Computed values

Ti2SSe3 (Pm) by rev-vdW-DF2 => volume 20.8 Å^3/atom
ScSb3Se4Te2 (Cm, #8), uniaxially strained by -3% along [010], zero transverse strain by mTASK => computed VBM–CBM gap 1.07 eV
Ag7Ir (Fm-3m, #225) by DFT (PBEsol) => volume 16.2 Å^3/atom
Ge6SnSi3C6 (Pm, #6), (001) biaxial strain, ε = +1% by HSE06 hybrid DFT => a-axis length 5.901 Å, b-axis length 6.898 Å, c 5.910 Å, theoretical density 5.186 g/cc, ⟨d_NN⟩ 2.016 Å, minimum first-shell distance around Si 1.915 Å
HgAu2SiSSe3 (Cm, #8) by r²SCAN+D3(BJ) (remark: doubtful: it includes the strain energy of another functional's geometry) => ΔE_f -0.20 eV atom⁻¹
HgAg2SiS4 (Pmn2_1, #31) by PBE0 => optical absorption threshold at 10 per micron 3.660 eV, reflectance at 589 nm 18.07 %, index of refraction n for 589 nm light 2.479, 589 nm extinction coefficient 0.000, index of refraction n for 193 nm light 2.616, 193 nm extinction coefficient 1.301
calcium orthogermanate (Ama2, #40) by HLE16 => electron band mass 0.67 m_e
PdPt4CrP (P4/mmm, #123) by PET-OMat-S (machine-learned potential) => c44 50.31 GPa, Poisson's ratio (Hill) 0.351, longitudinal wave velocity of the polycrystalline aggregate 4.203 km/s, isotropic aggregate V_S 2.014 km/s, Debye temperature (elastic) 271.8 K
MnCrV2 (P4/mmm, #123) by r2SCAN meta-GGA => volume 11.9 Å^3/atom
AlZn4Rh5 (P4/mmm, #123) by HSE12+SOC => D(E) averaged from about 0.2 eV below to about 0.2 eV above E_F 0.280 states/eV per atom
AlAuZr (Imma, #74) by DFT (PBEsol) (remark: doubtful: the average over energy may be far from the value at the Fermi level itself, and can even change the other way) => D(E) averaged from about 0.2 eV below to about 0.2 eV above E_F 1.134 states/eV per atom
C6H18N8O6Te2 (P-1) by HSE06+D3(BJ) => computed direct gap E_g,dir 3.168 eV
WMoS3Se, sheet, +1% uniaxial strain in its plane, at right angles to a shortest lattice vector by DFT (PBEsol) (remark: doubtful) => ionisation energy 5.90 eV
SrPbPBr (R3m, #160) by mBEEF => electron band mass 0.30 m_e
zircon-type lutetium orthovanadate, (001) biaxial strain, ε = +1.5% by HSE06+BSE (remark: doubtful) => lowest direct exciton binding energy 1.158 eV, energy of the first bright exciton 4.071 eV, refractive index n at 589 nm with electron-hole interaction 2.157
AlGaSb2 (P6_3mc, #186) by rev-vdW-DF2 => D(E) averaged from about 0.2 eV below to about 0.2 eV above E_F 0.360 states/eV per atom
CuH4WNTe4 (I-4, #82) by HSE06+D3 => volume 20.7 Å^3/atom
SnAuSc (P-62m, #189) by r²SCAN+SOC (remark: doubtful: it includes the strain energy of another functional's geometry) => ΔE_f -0.69 eV atom⁻¹
PbAg8 (I4/mmm, #139) by LAK => computed VBM–CBM gap 0.00 eV
AuMgSb (F-43m, #216), (001) biaxial strain, ε = +1% by HSEsol => volume 22.2 Å^3/atom
SnSSe (Cmc2_1, #36) by MACE-MPA-0+D3(BJ) (machine-learned potential) => relative energy E_rel (reference: Pmn21 ordering) 8.588 meV atom⁻¹
Mn3CoFe2 (P2/m, #10) by PBEsol+SOC => D(E) averaged from about 0.4 eV below to about 0.4 eV above E_F 1.296 states/eV per atom, maximum site-projected spin moment 1.222 Bohr magnetons, maximum absolute local orbital moment 0.012 Bohr magnetons
hexagonal tungsten carbide (P-6m2, #187), (11-20) biaxial strain, ε = -0.75% by r2SCAN meta-GGA => computed VBM–CBM gap 0.00 eV [expt.: unstrained WC (P-6m2): band gap 0 eV (a metal, no gap)]
NiMg3O4 (Cmmm, #65) by r2SCAN meta-GGA (remark: doubtful) => electron band mass 1.85 m_e
Ag2BaGe2 (I4/mmm, #139) by SevenNet-l3i5 (machine-learned potential) => volume 23.8 Å^3/atom [expt.: volume 22.42 Å³/atom (diffraction)]
V2Hf3C3N2 (I4/mmm, #139) by r2SCAN meta-GGA => D(E) averaged from about 0.2 eV below to about 0.2 eV above E_F 0.468 states/eV per atom
half-Heusler titanium cobalt antimonide by DFT (PBEsol) => ΔE_f -0.72 eV atom⁻¹
ZrTiO4 (C2/m, #12), +3% [001] uniaxial strain by DFT (PBEsol) => hole conductivity effective mass (directional harmonic mean) 2.210 m_e, median of the optical transition energies 6.613 eV, ΔE vs. the undeformed cell 5.887 meV atom⁻¹, uniaxial stress (+ tensile, − compressive) 4.884 GPa
NiAgI4 (C2, #5), +4.5% shear deformation between [010] and [100] by HSE06 hybrid DFT => magnetization M 0.00 μ_B/atom
BaRuCoO6 (P-31m) by PET-OMat-S (machine-learned potential) => volume 14.6 Å^3/atom
pyrochlore calcium pyrotantalate, (001) biaxial strain, ε = -1% by HSE06 hybrid DFT => computed VBM–CBM gap 3.76 eV
HfCe2O6 (P-3m1, #164), -3% [0001] uniaxial strain by r2SCAN meta-GGA => hole conductivity effective mass (directional harmonic mean) 1.746 m_e, ΔE vs. the undeformed cell 6.883 meV atom⁻¹, uniaxial stress (+ tensile, − compressive) -5.723 GPa